Computed values

In$_{2}$MnHgF$_{6}$ (Fm-3m) by DSH → largest on-site spin moment 3.006 μ_B
Mn$_{2}$RuC$_{6}$As$_{6}$ (P-31m) by HISS → largest on-site spin moment 4.605 μ_B
TiVS$_{3}$Se (Cm) by HSE03 → largest on-site spin moment 1.392 μ_B
Cs$_{2}$VMnF$_{6}$ (Fm-3m) by LDA → largest on-site spin moment 4.814 μ_B
AuO$_{2}$F$_{6}$ (P-1), at 4 GPa by vdW-DF-C09 → largest on-site spin moment 0.496 μ_B
Mn$_{3}$PtP (P-4m2) by PBEsol (remark: doubtful) → largest on-site spin moment 2.954 μ_B
rhombohedral NiF$_{3}$ (R-3c) by PBEsol → largest on-site spin moment 0.799 μ_B
Mg2Sc2MoWO8 (C2/m), +0.75% uniaxial strain along [010] by r2SCAN+D3(BJ)-ATM (remark: not the ground state) → largest on-site spin moment 1.605 μ_B
Cs$_{2}$NaFeCl$_{6}$ double perovskite (Fm-3m), [001], [110] shear strain component = +0.75% by B1WC → largest on-site spin moment 4.025 μ_B, total energy per atom referenced to zero strain 0.096 meV/atom, shear component of the stress tensor 0.088 GPa; vs lab value: unstrained Cs2NaFeCl6 (Fm-3m): ordered moment 3.4 μB (for Fe, 1.5 K, neutron powder diffraction)
Sm$_{2}$O$_{2}$S (P-3m1) by r2SCAN → largest on-site spin moment 4.861 μ_B
CuAgMnSiTe$_{4}$ (I-4), in the CuAgHgSiTe$_{4}$ lattice by r2SCAN → largest on-site spin moment 4.558 μ_B
NaVCl$_{3}$ (P6$_{3}$/mmc) by r2SCAN (remark: not the ground state) → largest on-site spin moment 2.601 μ_B
Ag$_{2}$FeBr$_{4}$ (Cmmm) by HSE06 → largest on-site spin moment 3.724 μ_B
CaCuF4 (P21/c) by PBEsol → largest on-site spin moment 0.724 μ_B
InFeB$_{2}$O$_{6}$ (R-3) by PBEsol+U (remark: not the ground state) → largest on-site spin moment 4.200 μ_B
InGa3TiSb5 (R3m), on the lattice of InGa3AlSb5 by HISS → largest on-site spin moment 1.193 μ_B
FeCl4 (Cmmm) by HSE06 → largest on-site spin moment 2.235 μ_B
ZrVI$_{6}$ (P-31m), at 8 GPa by LDA (remark: not the ground state) → largest on-site spin moment 1.492 μ_B
MnHgSeTe (P3m1) by HSE06 (remark: not the ground state) → largest on-site spin moment 4.653 μ_B
K$_{2}$CoF$_{2}$Br$_{2}$ (C2/m), ε$_{biax}$ = +1% in the (001) plane by r2SCAN → largest on-site spin moment 2.560 μ_B, total energy per atom referenced to zero strain 0.688 meV/atom, average in-plane stress (tensile positive) 0.482 GPa
Cu2MnSnS4 (I-4) by HSE06 (remark: not the ground state) → largest on-site spin moment 4.330 μ_B; vs lab value: Cu2MnSnS4 (I-42m): ordered moment 4.28 μB (for Mn, at 2 K, by neutron diffraction, on a single crystal)
CuSeO$_{3}$ (P-1) by rVV10 (remark: not the ground state) → largest on-site spin moment 0.594 μ_B; vs lab value: CuSeO3 (P21/c): ordered moment 0.73 μB (for Cu, the larger of two copper sites' moments, at 1.5 K, by neutron diffraction, on a powder and a single crystal)
Ba$_{2}$SrMn$_{2}$O$_{8}$ (R-3m), ε$_{biax}$ = -1.5% in the (0001) plane by PBEsol+SOC → largest on-site spin moment 1.561 μ_B, maximum absolute local orbital moment 0.033 μ_B
Pb$_{2}$NiF$_{6}$ (P-3), in the Sn$_{2}$NiF$_{6}$ lattice by rVV10+SOC → largest on-site spin moment 1.670 μ_B, maximum absolute local orbital moment 0.147 μ_B
Ca$_{3}$Ni$_{2}$O$_{5}$ (Immm) by HSE06 → largest on-site spin moment 0.001 μ_B
K$_{2}$MnCl$_{4}$Br$_{2}$ (I4/mmm), (001) in-plane biaxial strain of +2.4%, no out-of-plane cell relaxation by LDA → largest on-site spin moment 2.763 μ_B
Ba$_{2}$CrNbS$_{6}$ (Fm-3m) by LAK (remark: not the ground state) → largest on-site spin moment 2.858 μ_B
BaSr2NiO4 (C2/c), at 7.5 GPa by PBEsol → largest on-site spin moment 1.212 μ_B
LiSrCuCl$_{5}$F (P1) by TM → largest on-site spin moment 0.802 μ_B
BaMn$_{2}$Bi$_{2}$ (I4/mmm) by r2SCAN → largest on-site spin moment 4.382 μ_B; vs lab value: ordered moment 3.83 μB (ThCr2Si2-type, single crystal, for Mn, 4 K, single-crystal neutron diffraction)
ordered MoIn$_{0.5}$Ga$_{0.5}$O$_{4}$ (Imm2) by HSE06 → largest on-site spin moment 0.692 μ_B
Li3UO4 (I4/mmm), +2% uniaxial strain along [100] by HISS → largest on-site spin moment 0.806 μ_B, total energy per atom referenced to zero strain 2.529 meV/atom, uniaxial stress σ (positive in tension) 3.774 GPa